Simulation summary

[HSE06 hybrid DFT] CaIrO3-type MgGeO3, at 8 gigapascals: calculated band gap = 5.23 eV [measured: MgGeO3 (Pbca) at ambient pressure: optical gap 5.68 eV (polycrystal, 295 K, diffuse reflectance)]
[GW (G₀W₀@HSE06)] Mg3La2O6 (space group R3m): calculated band gap = 2.78 eV
[r2SCAN meta-GGA] NbB2 (space group P6_3/mmc), lattice parameters set to WB2 values: calculated band gap = 0.00 eV [measured: unstrained NbB2 (P6/mmm): band gap 0 eV (a metal, no gap)]
[SCAN] LaAsO4 (space group I4_1/amd), -3% biaxial strain parallel to (001): calculated band gap = 4.76 eV